Simulation summary

Measurements on unstrained AlN (P63mc) find an electron mobility of 426 cm²/(V s). Measurements on unstrained AlN (wurtzite, P63mc) find a hole mobility of 14 cm²/(V s) (300 K, intrinsic).
Task: estimate the PBEsol on HSE06 bands with spin–orbit coupling result for AlN (space group No. 136) (uniaxially strained by -1.5% along [110]).
Answer: 300 K electron mobility averaged over x, y and z 1086 cm² V⁻¹ s⁻¹, electron mobility μ_e in the loading direction at room temperature 1065 cm² V⁻¹ s⁻¹, average μ_e perpendicular to the stress direction at room temperature 1097 cm² V⁻¹ s⁻¹, Tr(μ_h)/3 at room temperature 93.25 cm² V⁻¹ s⁻¹, μ_h along the stress axis at room temperature 169.7 cm² V⁻¹ s⁻¹ and average μ_h normal to the stress axis at room temperature 55.01 cm² V⁻¹ s⁻¹

Measurements on unstrained AlSb (cubic, F-43m) find an electron mobility of 200 cm²/(V s) (300 K). Measurements on unstrained AlSb (zincblende, F-43m) find a hole mobility of 0.04 m²/(V s) (298 K).
Task: estimate the PBEsol on HSE06 bands with spin–orbit coupling result for wurtzite AlSb (space group P63mc) (+0.75% biaxial strain in the (0001) plane).
Answer: 300 K electron mobility averaged over x, y and z 1487 cm² V⁻¹ s⁻¹, electron mobility at room temperature averaged over directions in the strained plane 2066 cm² V⁻¹ s⁻¹, electron drift mobility at room temperature, perpendicular to the strain plane 328.4 cm² V⁻¹ s⁻¹, Tr(μ_h)/3 at room temperature 575.8 cm² V⁻¹ s⁻¹, average hole mobility in the strained plane at room temperature 695.1 cm² V⁻¹ s⁻¹ and hole mobility perpendicular to the strained plane at room temperature 337.2 cm² V⁻¹ s⁻¹

Q: What does PBEsol on HSE06 bands with spin–orbit coupling give for alpha-NaFeO2-type SrHfN2 (space group R-3m) (-2% biaxial strain in the (0001) plane)?
A: The 300 K electron mobility averaged over x, y and z is 438.6 cm² V⁻¹ s⁻¹, the electron mobility at room temperature averaged over directions in the strained plane is 449.3 cm² V⁻¹ s⁻¹, the electron drift mobility at room temperature, perpendicular to the strain plane is 417.2 cm² V⁻¹ s⁻¹, the Tr(μ_h)/3 at room temperature is 186.8 cm² V⁻¹ s⁻¹, the average hole mobility in the strained plane at room temperature is 231.1 cm² V⁻¹ s⁻¹ and the hole mobility perpendicular to the strained plane at room temperature is 98.24 cm² V⁻¹ s⁻¹.

Q: What does PBEsol on HSE06 bands with spin–orbit coupling give for ordered Cd₀.₂₅Zn₀.₇₅O (space group No. 166)?
A: The 300 K electron mobility averaged over x, y and z is 430.9 cm² V⁻¹ s⁻¹, the ab-plane electron mobility μ_e at room temperature is 427.6 cm² V⁻¹ s⁻¹ and the electron mobility along the c axis at room temperature is 437.4 cm² V⁻¹ s⁻¹.

In the lab, unstrained ZnO (zincite, P63mc) shows an electron mobility of 200 cm²/(V s) (lattice mobility).
Task: estimate the PBEsol on HSE06 bands with spin–orbit coupling result for rocksalt ZnO (uniaxially strained by -1.5% along [001]).
Answer: 300 K electron mobility averaged over x, y and z 380.6 cm² V⁻¹ s⁻¹, electron mobility μ_e in the loading direction at room temperature 392.6 cm² V⁻¹ s⁻¹ and average μ_e perpendicular to the stress direction at room temperature 374.5 cm² V⁻¹ s⁻¹

Task: estimate the PBEsol on HSE06 bands with spin–orbit coupling result for GaBNAs (space group No. 187) (+1% isotropic strain within the (0001) plane).
Answer: 300 K electron mobility averaged over x, y and z 1613 cm² V⁻¹ s⁻¹, electron mobility at room temperature averaged over directions in the strained plane 2290 cm² V⁻¹ s⁻¹, electron drift mobility at room temperature, perpendicular to the strain plane 258.9 cm² V⁻¹ s⁻¹, Tr(μ_h)/3 at room temperature 760.7 cm² V⁻¹ s⁻¹, average hole mobility in the strained plane at room temperature 1087 cm² V⁻¹ s⁻¹ and hole mobility perpendicular to the strained plane at room temperature 108.0 cm² V⁻¹ s⁻¹

Task: estimate the PBEsol on HSE06 bands with spin–orbit coupling result for SiP (space group No. 166) (+2% isotropic strain within the (0001) plane) (remark: doubtful).
Answer: 300 K electron mobility averaged over x, y and z 226.0 cm² V⁻¹ s⁻¹, electron mobility at room temperature averaged over directions in the strained plane 310.7 cm² V⁻¹ s⁻¹, electron drift mobility at room temperature, perpendicular to the strain plane 56.58 cm² V⁻¹ s⁻¹, Tr(μ_h)/3 at room temperature 492.8 cm² V⁻¹ s⁻¹, average hole mobility in the strained plane at room temperature 270.4 cm² V⁻¹ s⁻¹ and hole mobility perpendicular to the strained plane at room temperature 937.6 cm² V⁻¹ s⁻¹

Task: estimate the PBEsol on HSE06 bands with spin–orbit coupling result for Al₂InP₃ (space group No. 156) (+1% isotropic strain within the (0001) plane).
Answer: 300 K electron mobility averaged over x, y and z 301.9 cm² V⁻¹ s⁻¹, electron mobility at room temperature averaged over directions in the strained plane 328.4 cm² V⁻¹ s⁻¹, electron drift mobility at room temperature, perpendicular to the strain plane 248.9 cm² V⁻¹ s⁻¹, Tr(μ_h)/3 at room temperature 106.7 cm² V⁻¹ s⁻¹, average hole mobility in the strained plane at room temperature 148.7 cm² V⁻¹ s⁻¹ and hole mobility perpendicular to the strained plane at room temperature 22.77 cm² V⁻¹ s⁻¹

Q: What does PBEsol on HSE06 bands with spin–orbit coupling give for In₂ScYN₄ (space group No. 166) (uniaxially strained by +1.6% along [0001])?
A: The 300 K electron mobility averaged over x, y and z is 177.6 cm² V⁻¹ s⁻¹, the electron mobility μ_e in the loading direction at room temperature is 189.3 cm² V⁻¹ s⁻¹ and the average μ_e perpendicular to the stress direction at room temperature is 171.7 cm² V⁻¹ s⁻¹.

Measurements on Ga0.25Al0.75N (alloy, P63mc) find an electron mobility of 26 cm²/(V s) (film, 5.6e+18 carriers per cm³, n-type, Si-doped), an electron mobility of 26 cm²/(V s) (film, doped, 5.6e+18 carriers per cm³, 295 K, Hall mobility, Hall effect) and an electron mobility of 24 cm²/(V s) (film, 7.3e+18 carriers per cm³, n-type, Si-doped).
Task: estimate the PBEsol on HSE06 bands with spin–orbit coupling result for ordered Ga₀.₂₅Al₀.₇₅N (space group No. 166).
Answer: 300 K electron mobility averaged over x, y and z 464.6 cm² V⁻¹ s⁻¹, ab-plane electron mobility μ_e at room temperature 469.3 cm² V⁻¹ s⁻¹, electron mobility along the c axis at room temperature 455.2 cm² V⁻¹ s⁻¹, electron mobility at room temperature averaged over directions in the strained plane 469.3 cm² V⁻¹ s⁻¹ and electron drift mobility at room temperature, perpendicular to the strain plane 455.2 cm² V⁻¹ s⁻¹

As measured, ZnLiAs (F-43m) has a hole mobility of 30 cm²/(V s) (1e+17 carriers per cm³, 295 K, Hall mobility, Hall effect). As measured, ZnLiAs (F-43m) at ambient pressure has an electron mobility of 4.8 cm²/(V s).
Task: estimate the PBEsol on HSE06 bands with spin–orbit coupling result for Nowotny–Juza ZnLiAs (4.5 GPa).
Answer: 300 K electron mobility averaged over x, y and z 298.1 cm² V⁻¹ s⁻¹ and Tr(μ_h)/3 at room temperature 283.4 cm² V⁻¹ s⁻¹

Q: What does PBEsol on HSE06 bands with spin–orbit coupling give for ordered AlP₀.₅Sb₀.₅ (space group No. 156) (1 GPa)?
A: The 300 K electron mobility averaged over x, y and z is 1693 cm² V⁻¹ s⁻¹, the ab-plane electron mobility μ_e at room temperature is 1903 cm² V⁻¹ s⁻¹, the electron mobility along the c axis at room temperature is 1272 cm² V⁻¹ s⁻¹, the Tr(μ_h)/3 at room temperature is 587.9 cm² V⁻¹ s⁻¹, the hole mobility in the ab plane at room temperature is 815.2 cm² V⁻¹ s⁻¹ and the c-axis μ_p at room temperature is 133.3 cm² V⁻¹ s⁻¹.